Simulation summary

crystal; space group; case; experimental value; theory; remark; result
Ga5AlN6; Pm, No. 6; neutral Ga vacancy (VGa) (site 5 of 5), vs. pure elements, 24 atoms/cell; -; WC; doubtful: it includes the strain energy of another functional's geometry; formation energy E_f 7.26 eV
In6ReO12; R-3, No. 148; neutral O vacancy (VO) (3-fold site), vs. pure elements, 38 atoms/cell; -; GGA-PBEsol; -; formation energy E_f 3.76 eV
CdSnO3; Pnma, No. 62; (100) surface plane, 5.6 Å thin film; bulk CdSnO3 (Pnma): band gap 3.0 eV (powder); r2SCAN+D3(BJ)-ATM; -; computed minimum direct band gap 1.573 eV
RbMgRhCl6; P312, No. 149; -; -; GGA-PBEsol; -; "C33 23.54 GPa; C44 7.09 GPa; VRH Poisson's ratio 0.304; aggregate compressional wave velocity VP 3.351 km s⁻¹; polycrystalline transverse sound velocity 1.779 km s⁻¹; Debye temperature derived from elastic moduli 195.8 K"
HfZr2NbN4; R-3m, No. 166; (11-20) surface plane, 4.8 Å thin film; -; GGA-PBEsol; -; E_surf 2.88 J/m2
Ni3Au2CuSn6; P-3m1, No. 164; neutral Au vacancy (VAu), calculated in a cell of 36 atoms; -; r²SCAN; -; "average outward relaxation of the first-neighbor shell around the defect -0.084 Å; maximum change in position of a host atom 0.115 Å"
TaSn2PtSe8; P3m1, No. 156; -; -; rVV10; -; N(E) within ~0.4 eV of EF 0.287 states/eV per atom
ZnS; P3m1; Ti substituting for Zn (site 3 of 8), 1 in 24; -; PBEsol+DMFT; -; "largest screened d-shell local moment in the paramagnetic phase 1.905 μB; maximum short-time (τ = 0) d-shell moment 2.089 μB"